Computed values

crystal & symmetry & measured & theory & calculated E$_{g}$ [eV] \\
\hline
barium metaniobate (BaNb$_{2}$O$_{6}$) & Pbam, No. 55 & BaNb2O6 (C2221): band gap = 3.84 eV (powder, diffuse reflectance) & r2SCANh & 3.9 \\
Ca$_{2}$ZnO$_{3}$ & P$\bar{3}$m1, No. 164 & - & HSE06 & 4.8 \\
SnP$_{2}$S$_{6}$ & R3, No. 146 & band gap = 2.3 eV (layered rhombohedral R3, single crystal, UV-Vis-NIR transmission) & vdW-DF-cx & 1.1 \\
Cd$_{2}$ZnS$_{3}$ & Cc, No. 9 & - & HSE06 & 2.4 \\
YSb(PO$_{4}$)$_{2}$ & I$\bar{4}$m2, No. 119 & - & HSE06 & 5.2 \\
LuBiO$_{3}$ & R3c, No. 161 & - & DD-r2SCANH with spin-orbit coupling & 4.4 \\
TlCuZrTe$_{3}$ & Cmcm, No. 63 & - & HSE06 & 0.3 \\
Ba$_{5}$Sb$_{2}$O$_{2}$ & P4/mmm, No. 123 & - & HSE06 & 0.9 \\
Mg3MoN4 & Pmn21 & - & HSE06 & 4.3 \\
Zn3WN4 & Pmn21 & band gap = 4.0 eV (powder, diffuse reflectance) & DD-r2SCANH with spin-orbit coupling & 4.2 \\
2H delafossite copper aluminum oxide & - & - & HSE06 & 3.5 \\
Ag$_{2}$HgGeTeS$_{3}$ & Cm, No. 8 & - & HSE06 & 0.8 \\
dolomite-type BaSn(BO$_{3}$)$_{2}$ & - & - & r2SCANh & 5.6 \\
cadmium diarsenide (CdAs$_{2}$) & I4$_{1}$22, No. 98 & band gap = 1.0 eV (approximate value, crystalline) & HSE06 & 0.9 \\
Ca$_{7}$W$_{4}$O$_{19}$ & C2/m, No. 12 & - & HSE06 & 4.2 \\
titanium dioxide-II & - & TiO2 (Pbcn): band gap = 3.18 eV (powder, nanostructure, valence-loss EELS and UV-VIS diffuse reflectance) & HSE06 & 4.2 \\